{"formula": "rhombohedral Bi1 Sb1 Se1 Te2", "sg": "R3m, No. 160", "xc": "r2SCAN+D4", "calculated band gap [eV]": 0.39}
{"formula": "trigonal Hf1 S1 Se1", "sg": "P3m1, No. 156", "xc": "rev-vdW-DF2", "elastic constant C33 [GPa]": 44.70, "elastic constant C44 [GPa]": 12.50}
{"formula": "monoclinic Pt1 S4 W1", "sg": "P2/m, No. 10", "case": "at 6 GPa", "xc": "DFT (PBE)", "volume [Å³/atom]": 17.8}
{"formula": "hexagonal Cu2 Se1 Te1", "sg": "P6̄m2, No. 187", "case": "[0001] axis strained uniaxially by +1.6%", "xc": "DFT (PBEsol)", "lowest optical phonon at the zone centre (negative if imaginary) [cm⁻¹]": 89.80}
{"formula": "orthorhombic Ge2 N2 O1", "sg": "Cmc2₁, No. 36", "xc": "DFT-LDA", "hole mass (harmonic mean over directions) [m_e]": 1.716}
{"formula": "monoclinic Ge1 In2 O7 Si1", "sg": "Cm, No. 8", "case": "[100] axis strained uniaxially by -2%", "xc": "DFT (PBEsol)", "energy relative to the unstrained cell [meV/atom]": 1.694, "uniaxial stress, positive in tension [GPa]": -1.994}
{"formula": "trigonal S2 Se2 V1 W1", "sg": "P3m1, No. 156", "case": "at 1.5 GPa", "xc": "r2SCAN+rVV10", "density of states within about 0.2 eV of the Fermi level [states/eV per atom]": 0.127, "spin polarisation near the Fermi level [%]": -64.91, "largest spin moment on one atom [μB]": 0.970}
{"formula": "rock-salt YN", "sg": "Fm-3m", "xc": "DFT (PBE)", "density [g/cm³]": 5.824, "mean distance to the nearest neighbour [Å]": 2.448, "lattice constant a [Å]": 4.896, "mean distance from the Y site to its 6 nearest neighbours [Å]": 2.448, "lab value": "density 5.87 g/cm³ (cubic), a = 4.88 Å (X-ray diffraction)"}